Calculated properties

Crystal  Symmetry  Case  Functional  Magnetic moment [μB/atom]  measured
Al₃Co₆TaTi₂  Pmm2, orthorhombic  ε_biax = +1.5% in the (001) plane, all other strains zero  GGA-PBEsol  0.1  -
BiVTe4  P-6m2  -  LDA  0.1  -
Cu₃V₃O₈  R3̄m, rhombohedral  -  PBE+U  0.1  -
Cr₃ZrN₄  Cmmm, orthorhombic  P = 6 GPa  GGA-PBE  1.0  -
FeAlBi₂O₆  R3, rhombohedral  -  r²SCAN  0.5  -
NbCrO₄  I4₁md, tetragonal  -  PBE+U  0.5  -
SnAlCr₄C₂  P6̄m2, hexagonal  -1.2% biaxial strain parallel to (0001)  revTPSS  0.4  -
Ni₁₂PdFe₂Mn  R3̄m, rhombohedral  -  GGA-PBEsol  1.0  -
ReVMo₂S₈  P6̄m2, hexagonal  -2% biaxial strain parallel to (0001)  PBE+D3(BJ)  0.0  -
Ru₂CaBaO₆  Imm2, orthorhombic  -  PW91  0.4  -
Ni₂Pt₃Co₃  Pmm2, orthorhombic  -  LAK  1.1  -
GaCo₃Mn₃Ge  P4mm, tetragonal  -  PW91  1.2  -
CuCoNb  Imma, orthorhombic  +0.8% biaxial strain parallel to (001)  r²SCAN  0.6  -
VFeSr₂O₆  P4/mmm, tetragonal  -  GGA-PBE  0.3  -
NiCoHfSi₂  I4̄m2, tetragonal  -0.75% biaxial strain parallel to (100)  GGA-PBE  0.2  -
CuMnPb₂O₄  P4/mmm, tetragonal  -  GGA-PBE  0.0  -
B1 NdS  -  [001] axis strained uniaxially by +1.2%  PBEsol+U  1.6  -
Co₁₂Nb₂P₇  P6̄, hexagonal  -  GGA-PBE  0.4  -
FeCr2Ge2O8  P21/c  -  PBE+U  0.2  -
PbCo₆Sb  P4/mmm, tetragonal  -  vdW-DF2  0.7  -
bcc Fe  Im-3m  -  r²SCAN  2.6  saturation moment per atom 2.22 μB (magnetization)
alpha-CoSO₄  -  P = 3 GPa  GGA-PBE  0.5  -
Cu₃Ni₂Co  Pmmm, orthorhombic  uniaxial ε_[010] = -3%, ε_⊥ = 0  LDA (VWN)  0.4  -
CrAgSe₂  R3m, rhombohedral  +3% biaxial strain parallel to (112̄0)  PBE+U  0.8  unstrained CrAgSe2 (hexagonal delafossite-type, polar R3m): saturation moment per atom 0.7 μB (single crystal, in a saturating field, pulsed-field magnetization)
PVO₄  Cmmm, orthorhombic  -1.2% biaxial strain parallel to (001)  GGA-PBEsol  0.0  -
Ni₅Pd₄Fe₂Mn  Pmm2, orthorhombic  -  r²SCAN  1.3  -
AlNi₆Pt  P4/mmm, tetragonal  -  GGA-PBE  0.3  -
InGdN₂  R3̄m, rhombohedral  -  GGA-PBE  1.8  -
PtSmSi₃  I4mm, tetragonal  -0.5% biaxial strain parallel to (001)  GGA-PBE  1.1  -
Ni₅CoPdMn  Pmm2, orthorhombic  -  LAK  1.2  -
V₂CdO₅  Pmmn, orthorhombic  -  r²SCAN  0.0  -
NiPt₂Fe  P4/mmm, tetragonal  -  WC  1.2  -